Calculated properties

Formula & Space group & System & Method & Remark & Result & measured \\
\hline
InSiTe3 & P-31m & - & hybrid DFT (HSE06) & - & calculated widest gap near the Fermi level 0.819 eV; calculated gap between filled and empty levels 0.819 eV & - \\
ZrPbSc2O6 & R3 & neutral antisite Zr on the Sc sublattice (site 1 of 2), 70-atom cell & hybrid DFT (HSE06) & - & calculated widest gap near the Fermi level 2.981 eV; calculated gap between filled and empty levels 1.201 eV; net spin moment of the cell 1 μB; largest spin moment on one atom 0.154 μB & - \\
Ga7As6Sb & Cm & neutral antisite Sb on the As sublattice (site 5 of 6), 42-atom cell & hybrid DFT (HSE06) & - & calculated widest gap near the Fermi level 0.518 eV; calculated gap between filled and empty levels 0.518 eV & - \\
MgCdHg2Te4 & P-42m & - & HLE16 & - & calculated widest gap near the Fermi level 0.952 eV; calculated gap between filled and empty levels 0.952 eV & - \\
AlIn3P4 & I-42m & - & PBE0-1/3 & - & calculated widest gap near the Fermi level 3.149 eV; calculated gap between filled and empty levels 3.149 eV & AlIn3P4 (alloy, P63mc): band gap 2.05 eV (nanostructure, 300 K, cathodoluminescence) \\
CdS & P63mc & neutral native Cd interstitial, 32-atom cell & MN12-SX & - & calculated widest gap near the Fermi level 1.004 eV; calculated gap between filled and empty levels 0.296 eV & undoped CdS (wurtzite, zincblende): band gap 2.42 eV (300 K, direct) \\
ScInAl6N8 & C2/m & P substituting for N (site 3 of 4), 6.25% P & ωB97X & - & calculated widest gap near the Fermi level 6.774 eV; calculated gap between filled and empty levels 6.774 eV & - \\
Sn2Ge5Se2Te5 & Cm & neutral Sn-on-Ge antisite (site 4 of 5), 42-atom cell & CAM-B3LYP+SOC & - & calculated widest gap near the Fermi level 2.313 eV; calculated gap between filled and empty levels 2.313 eV & - \\
FeCrTl2F6 & I4/mmm & - & r²SCANh & - & calculated widest gap near the Fermi level 2.105 eV; calculated gap between filled and empty levels 2.105 eV; largest spin moment on one atom 3.769 μB & - \\
Sc3In3Ga2N8 & C2/m & neutral In vacancy (site 2 of 2), 48-atom cell & DFT-PBEsol & doubtful: the moment doesn't fit the electron count, so bands are partly filled on this k-mesh & calculated widest gap near the Fermi level 1.759 eV; calculated gap between filled and empty levels 0.000 eV & - \\
SnAg2GeBr6 & R3 & S dopant on a Br site (site 1 of 2), 1 in 18 & SG4 & - & calculated widest gap near the Fermi level 1.430 eV; calculated gap between filled and empty levels 0.000 eV & - \\
Zn2HgPbTe4 & Pmm2 & neutral antisite Hg on the Pb sublattice, 32-atom cell & hybrid DFT (HSE06) & - & calculated widest gap near the Fermi level 1.194 eV; calculated gap between filled and empty levels 1.194 eV & - \\
Al3Fe & P42/mnm & - & MS2 & - & calculated widest gap near the Fermi level 0.274 eV; calculated gap between filled and empty levels 0.274 eV & - \\
NiSr4O6 & R-3c & neutral vacant Sr site (6-fold site), 44-atom cell & hybrid DFT (HSE06) & - & calculated widest gap near the Fermi level 1.985 eV; calculated gap between filled and empty levels 0.000 eV; net spin moment of the cell 2 μB; largest spin moment on one atom 0.328 μB & - \\
CuBS2 & I-42d & - & hybrid DFT (HSE06) & - & calculated widest gap near the Fermi level 2.745 eV; calculated gap between filled and empty levels 2.745 eV & optical gap 3.61 eV (at an unstated temperature, by diffuse reflectance, on a powder) \\
Sn3BaO4 & P-62c & Bi dopant on a Sn site, 1 in 12 & r²SCAN+rVV10 & - & calculated widest gap near the Fermi level 0.831 eV; calculated gap between filled and empty levels 0.137 eV & - \\
powellite (MoCaO4) & - & - & OFR2 & - & calculated widest gap near the Fermi level 3.432 eV; calculated gap between filled and empty levels 3.432 eV & band gap 3.79 eV (tetragonal scheelite, powder, UV-vis diffuse reflectance) \\
Ba2SrPbSe4 & P2/m & neutral Pb-on-Se antisite (next to 3 Ba, 2 Pb and 1 Sr), 32-atom cell & DFT (r2SCAN) & doubtful & calculated widest gap near the Fermi level 0.580 eV & - \\
Mg2VO3 & Immm & - & hybrid DFT (HSE06) & - & calculated widest gap near the Fermi level 3.293 eV; calculated gap between filled and empty levels 3.293 eV; largest spin moment on one atom 2.336 μB & - \\
LiScNiSi & F-43m & neutral Li-on-Sc antisite, 32-atom cell & DFT (LDA) & - & calculated widest gap near the Fermi level 0.507 eV; calculated gap between filled and empty levels 0.000 eV & - \\
Hf3Zr2S4Se6 & - & sheet & DFT-PBEsol & - & calculated widest gap near the Fermi level 0.504 eV; calculated gap between filled and empty levels 0.504 eV & - \\
ilmenite-type SnCaO3 & - & Ga dopant on a Sn site, 25% Ga & hybrid DFT (HSE06) & - & calculated widest gap near the Fermi level 4.432 eV; calculated gap between filled and empty levels 0.059 eV; net spin moment of the cell 1 μB; largest spin moment on one atom 0.198 μB & undoped SnCaO3 (R-3): band gap 4.4 eV (powder, optical absorption) \\
Zn5CdSe3Te3 & Cm & - & DD-RSH-CAM & - & calculated widest gap near the Fermi level 2.361 eV; calculated gap between filled and empty levels 2.361 eV & - \\
YSiTe3 & P-31m & - & HSE06+D3(BJ) & - & calculated widest gap near the Fermi level 1.504 eV; calculated gap between filled and empty levels 1.504 eV & - \\